Computed values

We ran r²SCAN on ammonium dihydrogen arsenate [I-42d, #122] (at the r2SCAN+D4 geometry) (remark: of the electrons alone, at long wavelengths) and found that its refractive index is 1.58 and its birefringence is 0.0898. When NH6AsO4 (I-42d) is measured, the refractive index is 1.5296 (tetragonal, at 486 nm, along c).
When beryllium telluride [F-43m, #216] (structure from r2SCAN relaxation) is calculated with r2SCAN with independent particles and G0W0's gap, at long wavelengths, the refractive index is 2.49 and the birefringence is 0.000. Measurements on it find a refractive index of 2.65 (at 589 nm).
We ran GGA-PBEsol on rock salt silver bromide [Fm-3m, #225] (structure from r2SCAN relaxation) (remark: on the structure from r²SCAN, of the electrons alone, at long wavelengths) and found that its refractive index is 2.51 and its birefringence is 0.000. As measured, AgBr (Fm-3m) has a refractive index of 2.253 (at 589.3 nm).
When B1 rubidium chloride is calculated with r2SCAN+D3 (remark: of the electrons alone, at long wavelengths), the refractive index is 1.51 and the birefringence is 0.000. Experiment gives RbCl (Fm-3m) a refractive index of 1.472 (long-wavelength limit, n infinity).
We ran r2SCAN0 on B3 aluminum antimonide (remark: of the electrons alone, at long wavelengths) and found that its refractive index is 3.03 and its birefringence is 0.000. Experiment gives it a refractive index of 3.3 (at 2000 nm, 300 K, transmission and reflectance).
When delafossite copper aluminum oxide [R-3m, #166] (lattice parameters and atomic positions from r2SCAN+rVV10) is calculated with r²SCAN (remark: of the electrons alone, at long wavelengths), the refractive index is 2.30 and the birefringence is 0.364.
When Ti5Sr2Ba3O15 [C2/m, #12] is calculated with PBE+D3 (remark: of the electrons alone, at long wavelengths), the refractive index is 2.55 and the birefringence is 0.00274. As measured, Ba0.6Sr0.4TiO3 (alloy, Pm-3m) has a refractive index of 2.25 (film, at 800 nm, Mn-doped).
We ran r2SCAN+D3 on hexagonal perovskite Ta4Ba5O15 (remark: of the electrons alone, at long wavelengths) and found that its refractive index is 2.10 and its birefringence is 0.110.
When ilmenite magnesium titanate is calculated with r²SCAN (remark: of the electrons alone, at long wavelengths), the refractive index is 2.08 and the birefringence is 0.274. Experimentally, it has a refractive index of 2.19 (geikielite (hexagonal), mean index).
We ran HSE on CoNb2O6 [Pbcn] (on the r2SCAN+rVV10 structure) (remark: on the structure from r²SCAN+rVV10, of the electrons alone, at long wavelengths) and found that its refractive index is 2.25 and its birefringence is 0.120.
We ran GGA-PBE on monoclinic gallium oxide (remark: of the electrons alone, at long wavelengths) and found that its refractive index is 2.05 and its birefringence is 0.0314. Experiment gives Ga2O3 (C2/m) a refractive index of 1.84 (single crystal, at 980 nm, lower of two values).
We ran revPBE+D3 on MnNb2O6 [Pbcn] (remark: D3 may have made this false; of the electrons alone, at long wavelengths) and found that its refractive index is 2.65 and its birefringence is 0.157.